DFT results

1. Ge4Se3S, sheet: LDA formation energy per atom -0.2 eV per atom
2. In1 P1, (110) surface, t_film = 10.5 Å: HSE06@PBE electron affinity 4.0 eV; vs experimental value: electron affinity = 4.4 eV ((110) face, derived from the photoelectric threshold)